DFT results

Crystal, Space group, Case, Method, Remark, Result, measured
InB3N3P, Amm2, -, GFN1-xTB (tight binding), -, DOS within ~0.2 eV of EF 0.334 states/eV per atom, -
HfSi3Se8, C2/m, -, SevenNet-l3i5 (machine-learned potential), -, formation energy from the elements -0.39 eV per atom, -
NbAu3S3Se, R3m, -, mTASK, -, hole conductivity effective mass (directional harmonic mean) 0.568 m₀, -
BaCsP, P4/nmm, -, HSE06, -, single-crystal elastic constant C33 30.48 GPa; single-crystal elastic constant C44 1.69 GPa; Poisson's ratio (Voigt–Reuss–Hill average) 0.356, -
36H-SiC, P3m1, +0.5% biaxial strain in the (0001) plane, PBEsol, -, strain energy 0.951 meV/atom; mean in-plane stress (negative in compression) 2.921 GPa, -
PuRu3B2, P6/mmm, -, r2SCAN, doubtful, isotropic shear modulus μ (Hill approximation) 104.8 GPa; Hill-averaged Young's modulus 273.1 GPa; single-crystal elastic constant C11 369.8 GPa; single-crystal elastic constant C12 157.8 GPa; single-crystal elastic constant C13 163.9 GPa; single-crystal elastic constant C33 375.9 GPa, -
NiKO6I, P312, "ε_[0001] = -1.2%, uniaxial", vdW-DF-C09, doubtful, hole conductivity effective mass (directional harmonic mean) 3.979 m₀, -
C10H14MgN4O8, P-1, +1.5% biaxial strain in the (001) plane, HSE06+D3, -, longest H–neighbour distance in the first coordination sphere 1.084 Å, -
AlCuSe2, Pmn2_1, -, HSE06, -, calculated bandgap 0.86 eV, AlCuSe2 (I-42d): band gap = 2.67 eV (295 K)
Zr2S, P63/mmc, -, r2SCAN+SOC, -, formation energy from the elements -1.25 eV per atom, -
Cd3Zn2Te5, I-4m2, -, DD-r2SCANH, -, calculated minimum direct band gap 1.952 eV, "Zn0.40Cd0.60Te (alloy, F-43m): band gap = 1.84 eV (film, 4.5 K, exciton photoluminescence plus binding energy)"
InAgSe2, P3m1, -, PBEsol, without LO-TO splitting, highest phonon wavenumber at q = 0 (without LO–TO splitting) 212 cm-1, "InAgSe2 (I-42d): highest zone-centre phonon = 219 cm⁻¹ (single crystal, polarised far-infrared reflectivity at room temperature)"